crystal	symmetry	system	experiment	theory	remark	result
orthorhombic Sr3CaHF7	Amm2, #38	-	-	SevenNet-0 (machine-learned potential)	-	bulk modulus B 66 GPa
tetragonal CdPb4Se5	I-4m2, #119	-	-	HSE06	-	theoretical bandgap energy 1.30 eV
ordered In0.5Ga0.5S	-	2D slab	-	PBEsol	doubtful	E_vac − E_VBM 6.57 eV
hexagonal molybdenum(IV) telluride	-	-	smallest direct gap = 1.06 eV (roughly, as the A exciton's energy, at an unstated temperature, by spectroscopic ellipsometry, on exfoliated multilayer flakes)	HSE06	-	theoretical minimum direct band gap 1.413 eV
hexagonal AlBN2	P-6m2, #187	-	-	r²SCAN	-	theoretical minimum direct band gap 3.585 eV
hexagonal Ca3Ag3P2Bi	P-6, #174	-	-	PET-OMat-S (machine-learned potential)	-	bulk modulus B 55 GPa
wurtzite aluminium nitride	-	-	electronic permittivity = 4.6, refractive index = 2.1 (wurtzite, at 555 nm, 300 K)	LDA	-	average electronic part of the relative permittivity 4.473; long-wavelength refractive index n∞ averaged over polarisation directions 2.115; signed birefringence (nε − nω) 0.052
Na6GaAlF12	R-3m	on the lattice of Ag6GaAlF12	-	PBEsol	-	mean nearest-neighbour (NN) spacing 2.009 Å; average Na-site bond length (first coordination sphere) 2.830 Å
orthorhombic Zr2Mo2InTe8	Imm2, #44	biaxial ε∥ = +1%, (001) plane	-	MACE-MPA-0 (machine-learned potential)	-	volume per atom 29.1 Å³/atom
Sr2ZrSnO6	P4/m	-	-	PBEsol	-	theoretical minimum direct band gap 3.819 eV
orthorhombic MoReS2Te2	Imm2, #44	biaxially strained by +2% in the (010) plane, cell otherwise fixed	-	r²SCAN	doubtful	DOS near EF (about ±0.4 eV) 0.401 states/eV per atom
trigonal tritin tetranitride (Sn3N4)	P31c, #159	-	-	PBE	-	volume per atom 17.4 Å³/atom
TiO2	C2221	-	TiO2 (anatase, I41/amd): electron mass = 1 m_e (approximate)	PBE	-	me* 1.03 m_e
Ge3Si3N8	P-6	-1% biaxial strain in the (0001) plane	-	PBEsol	-	strain along the (0001) plane normal 0.452 %
BiS2	C2/m	+1.6% uniaxial strain along [100]	-	PBEsol	-	lattice parameter along the a axis 16.01 Å; lattice constant b 3.968 Å; unit-cell parameter c 11.25 Å; D_calc 6.495 g/cm3; mean nearest-neighbour (NN) spacing 2.456 Å; shortest S nearest-neighbour distance 2.057 Å
tetragonal BiInO2Se	I4mm, #107	-	-	PBE	doubtful: it includes the strain energy of another functional's geometry	ΔHf -0.91 eV/atom
Sr11Eu3Sn3As12	R3	-	-	PBE+U	-	lattice parameter along the a axis 13.18 Å; unit-cell parameter c 17.43 Å
paraelectric lithium metatantalate	-	P = 16 GPa	-	PBE	-	directionally averaged hole effective mass (harmonic mean) 0.696 m_e
trigonal potassium aluminium molybdate (KAlMo2O8)	P-3m1, #164	P = 6 GPa	-	HSE06@PBE	-	theoretical bandgap energy 5.75 eV
rhombohedral Cd4HgSSe4	R3m, #160	-	-	PBEsol	-	lattice parameter along the a axis 4.279 Å; unit-cell parameter c 52.36 Å; D_calc 5.989 g/cm3; mean nearest-neighbour (NN) spacing 2.606 Å; shortest Se nearest-neighbour distance 2.629 Å; largest Se–ligand distance in the first coordination shell 2.649 Å
3C-carborundum	F-43m, #216	biaxial ε∥ = +2%, (111) plane	unstrained SiC (β, F-43m): density = 3.2 g/cm³ (powder); unstrained SiC (β, cubic, F-43m): a = 4.36 Å (300 K)	PBE	-	lattice parameter along the a axis 4.431 Å; D_calc 3.062 g/cm3; mean nearest-neighbour (NN) spacing 1.899 Å; shortest C nearest-neighbour distance 1.899 Å; largest C–ligand distance in the first coordination shell 1.925 Å; strain along the (111) plane normal -0.379 %
trigonal In5GaPAs5	P3m1, #156	biaxial ε∥ = +1.5%, (0001) plane	-	HSE03	-	theoretical minimum direct band gap 0.290 eV
monoclinic silicon(IV) oxide (SiO2)	C2/c, #15	biaxial ε∥ = -0.8%, (010) plane	unstrained SiO2 (quartz, P3121): band gap = 9.0 eV (approximate)	HSE06	-	theoretical bandgap energy 7.39 eV
GaAl2Sb3	Imm2	+2.25% uniaxial strain along [010], other dimensions held	-	HSE06@PBE	-	theoretical bandgap energy 1.31 eV